How well do first-principles methods describe C18H10Cl2N4O4 (P-1)?

Volume. Calculations give 10.17 Å³/atom with r2SCAN+rVV10. Measurements give 10.88 Å³/atom (293 K, diffraction) and 10.95 Å³/atom (293 K, diffraction).